Formula; Symmetry; Case; Theory; Remark; Result; observed
Hf3MgS6; I4_1/amd; -; r2SCAN+rVV10; -; "theoretical density 5.82 g/cc; formation energy ΔE_cp relative to the most competing phases 54 meV per atom; cohesive energy 5.76 eV/atom; density of states at the Fermi energy 0.47 per eV per atom"; -
RhKTe2; R-3m; -; r2SCANh; -; theoretical band gap 1.11 eV; -
AcB4; P4/mbm; -; phonons alone in r2SCAN, at 300 K; -; electron MFP at 300 K from r²SCAN 19.9 nm; -
WHgS2; P-3m1; temperature: 300; a constant relaxation time in r2SCAN with spin-orbit coupling; -; Seebeck coefficient S at 300 K and zero doping 48 μV/K; -
HfO; P-62m; -; r2SCAN; -; "G 139 GPa; Young's modulus E 346 GPa"; -
H3PO2; C2; -; HSE06; -; theoretical band gap 6.79 eV; -
V2O5; P2_1/m; temperature: 300; r2SCAN+U+rVV10; -; "lattice thermal conductivity along the most conductive direction at 300 K (dispersion-corrected r2SCAN+U) 9.4 W/(m·K); orientation-averaged κ_ph at 300 K with all elements monoisotopic (Boltzmann transport, r2SCAN with a Hubbard U correction) 5.20 W/(m·K); four-phonon scattering fraction for heat-carrying modes at 300 K from the Boltzmann transport equation with r2SCAN+U 9.0 %; mean free path at which the normalized cumulative κ_ph reaches 0.5 at 300 K in r²SCAN+U BTE calculations 15.3 nm"; -
YTaRu4Sn2; I41/amd; -; r2SCAN; -; heat of formation -0.48 eV/atom; -
NaBi2Sb3O11; Pn-3; (100) surface; r2SCAN; may be polar; E_surf 1.27 J/m^2; -
WTa2TiBa2O12; P3; -; r2SCANh; -; "electronic contribution to the dielectric constant 3.71; lowest zone-centre optical mode frequency 32 cm-1; highest zone-centre phonon wavenumber with the longitudinal-optical (LO) correction 847 cm-1"; -
CaKH3; Pnma; -; r2SCAN; -; cell volume per atom 17.5 Å³/atom; -
RhCuO2; P3m1; -; r2SCAN+U; -; cell volume per atom 11.0 Å³/atom; RhCuO2 (R-3m): volume = 11.71 Å³/atom (diffraction)
ScHS; P42mc; -; r2SCAN; -; "r2SCAN λ_ep at a hole doping of 0.1 h⁺/atom 0.68; logarithmic average phonon frequency ω_log at 0.1 holes per atom in r2SCAN 32.3 meV; superconducting critical temperature T_c at a hole doping of 0.1 per atom (anisotropic theory, r2SCAN) 11.4 K; r2SCAN superconducting transition temperature at a doping of 0.1 holes per atom 11.3 K"; -
SrAl2GeO6; R-3; -; r2SCAN; -; "G 69 GPa; Young's modulus E 175 GPa"; -
Zn4NiS5; C2; -; r2SCAN; -; "theoretical density 4.15 g/cc; formation energy ΔE_cp relative to the most competing phases 46 meV per atom; cohesive energy 3.37 eV/atom"; -
BaPdSc4O12H8; P-1; -; HSE06; -; "theoretical direct band gap 3.77 eV; theoretical fundamental gap including spin–orbit effects 3.45 eV"; -
(10-1)-oriented GaIn4N5 surface; P2_1; -; r2SCAN+rVV10; -; E_surf 1.76 J/m^2; -
B3AsSe2; P-3m1; -; HSE06; -; theoretical band gap 0.92 eV; -
Fe6GeTe6S2; C222; double counting: fixed, bands: r2scan, kelvin: 600; r2SCAN+DMFT at 600 K with a fixed double counting, paramagnetic, with an assumed rate for phonons; -; dc resistivity ρ at T = 600 K (DMFT) 502 micro-ohm cm; -
NdSbSe; Pnma; -; r2SCAN+rVV10; -; "theoretical density 6.96 g/cc; formation energy ΔE_cp relative to the most competing phases 120 meV per atom"; -
PbSb2O6-type CaSb2O6; P-31m; carriers: electrons; PBEsol, with HSE06's band energies; -; "electron mobility μ_e along the most favorable axis, from full electron–phonon matrix elements 100 cm2/V·s; basal-plane electron mobility (tetragonal, trigonal or hexagonal crystal) 100 cm2/V·s; electron mobility along [001] (tetragonal) or [0001] (trigonal or hexagonal) 66 cm2/V·s; electron weighted mobility μ_w (mobility × DOS mass^(3/2)) 24 cm2/V·s; momentum relaxation time τ_m of electrons 22 fs; magnitude of the thermoelectric power α for electron doping of 10¹⁸ cm⁻³ within that model 330 μV/K"; -
Al2Ti2N; P-3m1; -; r2SCAN+D4; -; "theoretical density 4.01 g/cc; formation energy ΔE_cp relative to the most competing phases 129 meV per atom; density of states at the Fermi energy 0.66 per eV per atom"; -
(011)-oriented orthorhombic Ba2SiO4 surface; -; -; r2SCAN; -; E_surf 0.84 J/m^2; -
Ni4GeSi7; P-43m; -; r2SCAN; -; heat of formation -0.31 eV/atom; -